Computed values

TiZrSrBaO₆ (#25), -1.5% uniaxial strain along [001]; vdW-DF-C09; volume 13 Å³ per atom
InGaAlN3 (Cmc21), at 10 GPa; PBEsol; volume 12 Å³ per atom
Sn₂Ag (#225); r2SCAN; volume 25 Å³ per atom
NbTa₃S₈ (#25), +0.5% biaxial strain in the (010) plane; PBE+D3(BJ); volume 18 Å³ per atom
Ti₂SnPb₃O₉ (#99), -1% biaxial strain in the (001) plane; PBEsol; volume 13 Å³ per atom
TiZrEu₂O₆ (#123); MACE-MPA-0 (machine-learned potential); volume 14 Å³ per atom
AgRb₂AsI₆ (#225), at 2 GPa; PET-OMAD-S (machine-learned potential); volume 36 Å³ per atom
Al₉Co₃Tm₂ (#63); PBE; volume 16 Å³ per atom
rock-salt lanthanum monoselenide; WC; volume 27 Å³ per atom [lab value: volume = 27.82 Å³/atom (diffraction)]
Zn₂Cd₂S₃Se (#160), +1.5% uniaxial strain along [0001]; Stillinger-Weber (force field); volume 23 Å³ per atom
GeBiSbTe₄ (#119); PET-MAD-S 1.6 (machine-learned potential); volume 33 Å³ per atom
Ni₃PdCo₂ (#156), -4.5% biaxial strain in the (0001) plane; EAM (force field); volume 11 Å³ per atom
GaSn2 (Fm-3m); CHGNet 0.3.0 (machine-learned potential); volume 27 Å³ per atom
Mo3NbSe8 (Pmm2); PBE+D3(BJ); volume 20 Å³ per atom
Ge₂SbGaTe₅ (#156), -3% biaxial strain in the (0001) plane; LDA; volume 26 Å³ per atom
NbTaC₂ (#166), at 6 GPa; PBE; volume 11 Å³ per atom
BSbO₄ (#152); r2SCAN; volume 11 Å³ per atom
MgSn3Cd2O6 (P4mm); PBE+D3(BJ); volume 16 Å³ per atom
AlInCO (R3m), at 20 GPa; PBEsol; volume 12 Å³ per atom
GeSi₃O₈ (#12), at 6 GPa; rigid-ion Morse (force field); volume 8 Å³ per atom
baddeleyite-type hafnium oxide; PET-OMat-S (machine-learned potential); volume 12 Å³ per atom [lab value: volume = 11.53 Å³/atom (diffraction)]
monoclinic GaAlO3 (C2/m), -3% biaxial strain in the (001) plane; PBEsol; volume 10 Å³ per atom
delta-SnAu; PW91; volume 24 Å³ per atom [lab value: volume = 22.35 Å³/atom (diffraction)]
PtIrSi₂ (#31), -1.5% uniaxial strain along [010]; PET-OMat-S (machine-learned potential); volume 15 Å³ per atom